Computed values

LDA predicts that In$_{2}$Mn (#123) has a volume per atom of 20 Å3/atom.

MACE-MPA-0 (machine-learned potential) predicts that Mg3HgTe4 (P-43m) has a volume per atom of 35 Å3/atom.

Experiment gives La4O4Se3 (Amm2) a volume of 21.02 Å³/atom (298 K, diffraction). OFR2 gives La$_{4}$O$_{4}$Se$_{3}$ (#38) a volume per atom of 20 Å3/atom.

LDA predicts that Al$_{3}$Cu$_{2}$Sc (#191) has a volume per atom of 15 Å3/atom.